First-principles data

crystal & symmetry & system & method & result & experiment \\
\hline
Pt5PdGe2Si & Amm2, #38 & -1.5% uniaxial strain along [010] & r2SCAN meta-GGA & lattice parameter a 3.646 Å; unit cell dimension b 11.26 Å; c lattice constant 6.606 Å; crystallographic density Dx 15.38 g/cm^3; avg. NN distance rNN 2.476 Å; shortest Pt nearest-neighbour distance 2.440 Å & - \\
TiNb & R-3m, #166 & at 2.5 GPa & DFT (PBE) & lattice parameter a 2.928 Å; c lattice constant 14.28 Å; crystallographic density Dx 6.615 g/cm^3; avg. NN distance rNN 2.919 Å; shortest Ti nearest-neighbour distance 2.919 Å; largest Ti–ligand distance in the first coordination shell 2.928 Å & - \\
PdNi7Ge4Si4 & Pm, #6 & - & DFT (PBE) & lattice parameter a 5.813 Å; unit cell dimension b 3.399 Å; c lattice constant 10.81 Å; crystallographic density Dx 7.154 g/cm^3; avg. NN distance rNN 2.341 Å; lattice parameter β (conventional cell) 90.07 ° & - \\
GaB3N2As2 & Pmm2, #25 & - & rVV10 & lattice parameter a 3.177 Å; unit cell dimension b 6.692 Å; c lattice constant 5.529 Å; crystallographic density Dx 3.955 g/cm^3; avg. NN distance rNN 1.644 Å; shortest As nearest-neighbour distance 1.894 Å & - \\
Sr3MgCoO6 & R-3c & spins ferromagnetic & DFT (PBEsol) & lattice parameter a 9.479 Å; c lattice constant 10.69 Å; crystallographic density Dx 5.294 g/cm^3; avg. NN distance rNN 2.083 Å & - \\
Rb2Te & P63/mmc & at 1.5 GPa & DFT-LDA & lattice parameter a 5.800 Å; c lattice constant 7.307 Å; crystallographic density Dx 4.657 g/cm^3; avg. NN distance rNN 3.450 Å; shortest Te nearest-neighbour distance 3.349 Å; largest Te–ligand distance in the first coordination shell 3.815 Å & Rb2Te (phase not stated) at ambient pressure: density = 3.62 g/cm³ (pycnometric) \\
Ag3Cu3Ga2 & P-6m2 & - & DFT (PBEsol) & lattice parameter a 5.521 Å; c lattice constant 4.359 Å; crystallographic density Dx 9.432 g/cm^3; avg. NN distance rNN 2.675 Å & - \\
GaBAs2 & R3m, #160 & - & r2SCAN meta-GGA & lattice parameter a 3.695 Å; c lattice constant 18.39 Å; crystallographic density Dx 5.278 g/cm^3; avg. NN distance rNN 2.178 Å & - \\
WMoS2Se2 & Pm, #6 & -0.5% biaxial strain in the (001) plane & PBE+D3(BJ) & lattice parameter a 5.532 Å; unit cell dimension b 3.198 Å; c lattice constant 12.54 Å; crystallographic density Dx 7.513 g/cm^3; avg. NN distance rNN 2.441 Å; shortest Mo nearest-neighbour distance 2.398 Å & - \\
LiScFe2O4 & P4/mmm, #123 & at 6 GPa & DFT (PBE) & lattice parameter a 3.717 Å; c lattice constant 5.625 Å; crystallographic density Dx 4.864 g/cm^3; avg. NN distance rNN 1.977 Å; shortest Fe nearest-neighbour distance 1.860 Å; largest Fe–ligand distance in the first coordination shell 1.860 Å & - \\
CdMn2Te3 & P-3m1, #164 & - & DFT (PBE) & lattice parameter a 4.192 Å; c lattice constant 20.23 Å; crystallographic density Dx 6.529 g/cm^3; avg. NN distance rNN 2.922 Å & - \\
MgCu2-type CaAl2 & - & at 1 GPa & DFT (PBEsol) & lattice parameter a 7.901 Å; crystallographic density Dx 2.533 g/cm^3; avg. NN distance rNN 2.954 Å; shortest Ca nearest-neighbour distance 3.275 Å; largest Ca–ligand distance in the first coordination shell 3.421 Å; volume change -1.605 % & CaAl2 (C15 Laves, Fd-3m) at ambient pressure: a = 8.02 Å; CaAl2 (Fd-3m) at ambient pressure: density = 2.405 g/cm³ (X-ray density) \\
TiVC2 & P4/mmm, #123 & - & DFT (PBEsol) & lattice parameter a 2.973 Å; c lattice constant 4.195 Å; crystallographic density Dx 5.500 g/cm^3; avg. NN distance rNN 2.097 Å & - \\
rubidium tetrachlorocuprate & Cmce, #64 & - & DFT (PBEsol) & lattice parameter a 15.56 Å; unit cell dimension b 6.996 Å; c lattice constant 6.997 Å; crystallographic density Dx 3.281 g/cm^3; avg. NN distance rNN 2.583 Å; shortest Rb nearest-neighbour distance 3.273 Å & a = 15.54 Å (295 K, neutron powder diffraction, on the paper's own axes) \\
TiMn2 & P6_3/mmc, #194 & - & DFT (PBE) & lattice parameter a 4.729 Å; c lattice constant 7.808 Å; crystallographic density Dx 6.928 g/cm^3; avg. NN distance rNN 2.469 Å; shortest Ti nearest-neighbour distance 2.774 Å; largest Ti–ligand distance in the first coordination shell 2.920 Å & a = 4.826, c = 7.924 Å (MgZn2 type (C14)) \\
Cd4Hg2SSe5 & P3m1, #156 & -0.5% uniaxial strain along [0001] & r2SCAN meta-GGA & lattice parameter a 4.333 Å; c lattice constant 21.07 Å; crystallographic density Dx 6.194 g/cm^3; avg. NN distance rNN 2.633 Å; shortest Hg nearest-neighbour distance 2.611 Å; largest Hg–ligand distance in the first coordination shell 2.685 Å & - \\
NaCuO & I4/mmm, #139 & +2% biaxial strain in the (001) plane & DFT (PBEsol) & lattice parameter a 8.924 Å; c lattice constant 4.641 Å; crystallographic density Dx 3.685 g/cm^3; avg. NN distance rNN 2.004 Å; shortest Na nearest-neighbour distance 2.342 Å; largest Na–ligand distance in the first coordination shell 2.427 Å & unstrained NaCuO (I4/mmm): a = 8.861, c = 4.666 Å (diffraction) \\
Cs6ZnSnS6 & Cm, #8 & -2.4% biaxial strain in the (100) plane & DFT (PBEsol) & lattice parameter a 9.307 Å; unit cell dimension b 13.35 Å; c lattice constant 7.980 Å; crystallographic density Dx 4.043 g/cm^3; avg. NN distance rNN 2.768 Å; shortest Sn nearest-neighbour distance 2.379 Å & - \\
ordered Hf0.5Ti0.5Si & Cmmm, #65 & - & DFT (PBE) & lattice parameter a 3.778 Å; unit cell dimension b 4.520 Å; c lattice constant 7.593 Å; crystallographic density Dx 7.236 g/cm^3; avg. NN distance rNN 2.644 Å & - \\
Ru7Co & Amm2, #38 & -0.5% uniaxial strain along [001] & DFT (PBEsol) & lattice parameter a 2.679 Å; unit cell dimension b 8.409 Å; c lattice constant 9.173 Å; crystallographic density Dx 12.32 g/cm^3; avg. NN distance rNN 2.583 Å; shortest Ru nearest-neighbour distance 2.573 Å & - \\
Zr2Ti3N5 & R-3m & +1% biaxial strain in the (0001) plane & DFT (PBE) & lattice parameter a 3.145 Å; c lattice constant 37.67 Å; crystallographic density Dx 6.114 g/cm^3; avg. NN distance rNN 2.189 Å; shortest Ti nearest-neighbour distance 2.162 Å; largest Ti–ligand distance in the first coordination shell 2.182 Å & - \\
Fe5Co2Pt2Ni & P4/mmm, #123 & - & DFT (PBEsol) & lattice parameter a 2.664 Å; c lattice constant 16.81 Å; crystallographic density Dx 11.78 g/cm^3; avg. NN distance rNN 2.483 Å; shortest Ni nearest-neighbour distance 2.486 Å; largest Ni–ligand distance in the first coordination shell 2.664 Å & - \\
LiCa3MgB3N6 & R-3m, #166 & +2.4% biaxial strain in the (0001) plane & r2SCAN meta-GGA & lattice parameter a 10.26 Å; c lattice constant 5.710 Å; crystallographic density Dx 2.564 g/cm^3; avg. NN distance rNN 1.729 Å; shortest N nearest-neighbour distance 1.333 Å; largest N–ligand distance in the first coordination shell 1.333 Å & - \\
ordered Mg0.5Cd0.5Se & P3m1, #156 & +0.75% biaxial strain in the (11-20) plane & DFT (PBE) & lattice parameter a 4.331 Å; c lattice constant 7.054 Å; crystallographic density Dx 4.302 g/cm^3; avg. NN distance rNN 2.627 Å; shortest Cd nearest-neighbour distance 2.668 Å; largest Cd–ligand distance in the first coordination shell 2.685 Å & - \\
Ba3ZrTi2O9 & Pmm2, #25 & at 1.5 GPa & r2SCAN meta-GGA & lattice parameter a 4.067 Å; unit cell dimension b 12.07 Å; c lattice constant 4.138 Å; crystallographic density Dx 6.074 g/cm^3; avg. NN distance rNN 2.122 Å; shortest Ba nearest-neighbour distance 2.796 Å & - \\
LaNiGa2 & Cmmm, #65 & +2.25% biaxial strain in the (001) plane & DFT-LDA & lattice parameter a 4.252 Å; unit cell dimension b 17.64 Å; c lattice constant 4.077 Å; crystallographic density Dx 7.320 g/cm^3; avg. NN distance rNN 2.609 Å; shortest Ni nearest-neighbour distance 2.400 Å & - \\
ordered Zr0.5Ti0.5O2 & Cmmm, #65 & -0.5% biaxial strain in the (001) plane & DFT (PBEsol) & lattice parameter a 6.601 Å; unit cell dimension b 6.667 Å; c lattice constant 3.115 Å; crystallographic density Dx 4.920 g/cm^3; avg. NN distance rNN 1.982 Å; shortest Ti nearest-neighbour distance 1.947 Å & unstrained Zr0.5Ti0.5O2 (orthorhombic, Pbcn): density = 5.15 g/cm³ (theoretical density from unit cell) \\
Sr2TiCoO6 & P4/mmm, #123 & - & DFT (PBEsol) & lattice parameter a 5.374 Å; c lattice constant 3.857 Å; crystallographic density Dx 5.636 g/cm^3; avg. NN distance rNN 2.048 Å; shortest Sr nearest-neighbour distance 2.687 Å; largest Sr–ligand distance in the first coordination shell 2.708 Å & - \\
Ba3VIr2O9 & P6_3/mmc, #194 & - & PBE+U & lattice parameter a 5.724 Å; c lattice constant 14.37 Å & - \\
Ag2Ge2O3 & R-3m, #166 & at 3 GPa & DFT (PBEsol) & lattice parameter a 5.519 Å; c lattice constant 10.95 Å; crystallographic density Dx 7.054 g/cm^3; avg. NN distance rNN 2.068 Å; shortest Ag nearest-neighbour distance 2.422 Å; largest Ag–ligand distance in the first coordination shell 2.760 Å & - \\
HfSn3O8 & Cmmm & - & DFT (PBE) & lattice parameter a 6.836 Å; unit cell dimension b 6.856 Å; c lattice constant 6.482 Å; crystallographic density Dx 7.243 g/cm^3; avg. NN distance rNN 2.091 Å; shortest Sn nearest-neighbour distance 2.091 Å & - \\
VMoN2 & P-3m1, #164 & - & DFT (PBEsol) & lattice parameter a 2.782 Å; c lattice constant 5.443 Å; crystallographic density Dx 7.958 g/cm^3; avg. NN distance rNN 2.080 Å; shortest N nearest-neighbour distance 2.055 Å; largest N–ligand distance in the first coordination shell 2.158 Å & - \\